Computed values

PBE gives MnP-type tungsten monophosphide in Pnma, #62 (uniaxially strained by +1% along [100], zero transverse strain) a nearest-neighbor distance averaged over all atoms of 2.482 Å, a distance from tungsten to the closest atom in its first coordination shell of 2.482 Å and a first-shell W bond distance (max.) of 2.568 Å.
HSE06@PBE predicts that monoclinic ordered Hf₀.₅Zr₀.₅O₂ in Pc, #7 (ε_biax = -1.5% in the (001) plane) has a computed bandgap of 6.01 eV.
revPBE+D3(BJ) gives cubic ordered HgSe₀.₇₅S₀.₂₅ in P-43m, #215 (ε_biax = +1.2% in the (001) plane) a computed bandgap of 0.00 eV.
GW (G0W0@PBE) gives trigonal Be₂AsI in P3m1, #156 a computed Eg (direct) of 3.168 eV.
Stillinger-Weber (force field) predicts that 4H-zinc monosulfide (ε_biax = +1.6% in the (0001) plane) has a volume of 20.0 Å3/atom. Experiment gives unstrained ZnS (4-layer polytype, P63mc) a volume of 19.81 Å³/atom (diffraction).
r2SCAN+D3(BJ) gives orthorhombic Al₃B₅N₈ in Amm2, #38 (pressure: 6 GPa) (remark: doubtful) a hole conductivity effective mass (directional harmonic mean) of 1.026 m_e.
r2SCAN predicts that cubic tungsten triselenide (WSe₃) in Pm-3m, #221 has a B0 of 83 GPa.
r2SCAN+rVV10 gives tetragonal manganese(IV) oxide (MnO₂) in P4₂nm, #102 (pressure: 12 GPa) a hole conductivity effective mass (directional harmonic mean) of 1.645 m_e and a largest local magnetic moment (spin contribution) of 2.652 Bohr magnetons. When MnO2 (P42/mnm) at ambient pressure is measured, the ordered moment is 2.34 μB (for Mn).